DFT results

Q: What does DFT (r2SCAN) give for the Rh2MgSi(001) surface (Cmcm) (14.0 Å thick film)?
A: The DOS within ~0.2 eV of EF is 0.453 states/eV per atom.

Q: What does M11 give for W2Se3Te (P-6m2)?
A: The calculated widest band gap in the vicinity of the Fermi level is 4.975 eV and the calculated energy separation between the highest filled and lowest empty states is 4.975 eV.

Task: estimate the hybrid DFT (HSE06) result for a Pd-for-Rh substitution (Pd_Rh) (site 1 of 2) in CoRh5La8 (I-4) (on 1 of 10 sublattice sites).
Answer: substitutional energy -0.18 eV

Q: What does DFT (PBEsol) give for the Ga2InSc2N5(100) surface (C2/m) (10.4 Å thick film)?
A: The VBM depth below vacuum is 4.88 eV.

Task: estimate the hybrid DFT (HSE06) result for a Fe-for-Ni substitution (Fe_Ni) (site 2 of 2) in kagome-staircase V2Ni3O8 (on 1 of 6 sublattice sites) (remark: doubtful).
Answer: calculated widest band gap in the vicinity of the Fermi level 1.970 eV
Measurements on undoped V2Ni3O8 (Kagome staircase, commensurate antiferromagnetic state, Cmce) find a band gap of 2.35 eV (single crystal, 1.6 K, optical absorption).

Q: What does HSEsol give for the CuPd7As2(100) surface (I4/mmm) (7.9 Å thick film)?
A: The vacuum work function is 4.74 eV.

Task: estimate the HISS result for BaRu2O8 (P-1).
Answer: highest spin moment of any atom 0.474 μB

Q: What does DFT (r2SCAN) give for a (10-10)-oriented film of AlAg5 (film thickness ca. 9 Å, Miller–Bravais indices {11-20} in the hexagonal parent, Li substitution at the outermost Ag positions)?
A: The vacuum work function is 2.84 eV.

Q: What does MVS give for Na substituting for Sr in SrPdBi2O6 (R3) (1 in 4) (remark: doubtful)?
A: The calculated widest band gap in the vicinity of the Fermi level is 0.313 eV.

Q: What does DFT (PBEsol) give for V substituting for Ti (6-fold site) in Ti3Fe4P4 (Immm) (1 in 9)?
A: The DOS within ~0.4 eV of EF is 0.740 states/eV per atom.

Task: estimate the DFT (PBEsol) result for a neutral Ga-on-Sb antisite defect (Ga_Sb) (next to 1 Al and 3 Ga) in Al3Ga5As6Sb2 (Pm) (32-atom host supercell, chemical potentials taken from the elemental phases) (remark: doubtful).
Answer: E_form 1.23 eV

Q: What does DFT (r2SCAN) give for ZnPdY (P-62m)?
A: The lattice parameter a is 7.241 Å, the lattice parameter c is 3.873 Å, the calculated density is 7.385 g/cm^3, the mean nearest-neighbour (NN) spacing is 2.769 Å and the mean bond length at the Zn site for 4-fold coordination is 2.708 Å.